Computed values

YScAg4 (space group Cmmm) was studied in SCAN, where its ΔHf equals -0.37 eV per atom.

Within r2SCAN, Al3N2P (space group P3m1) is found to have an average DOS within approximately ±0.2 eV of the Fermi level of 0.083 states/eV per atom.

Within BEEF-vdW, KBrF2 (space group P63/mmc) (with the lattice vectors of RbBrF2) (remark: without LO-TO splitting) is found to have an ω_max(Γ) of 450 cm⁻¹.

ordered Ge0.5Sn0.5S0.5Se0.5 (space group Cm) was studied in HSE06 (remark: doubtful: it relaxed to a cell whose proportions differ from the given one's by over 8%), where its ΔHf equals -0.31 eV per atom.

CoRu2Cu (space group P4/mmm) was studied in r2SCAN, where its net magnetization equals 0.65 μB/atom.

Within PET-OMAD-S (machine-learned potential), MoP (space group P-6m2) ((0001) plane strained biaxially by +0.5%) is found to have a volume per atom of 14.2 A^3/atom. In experiments on unstrained MoP (P-6m2), the volume is 14.35 Å³/atom (diffraction).

Within r2SCAN, LiAlI4 (space group I-4) ((100) plane strained biaxially by -0.5%) is found to have an E_strain of 0.090 meV atom⁻¹ and an average in-plane stress (tensile positive) of -0.071 GPa.

Hf2TaSn (space group Cmcm) was studied in HSE06, where its ΔHf equals -0.23 eV per atom.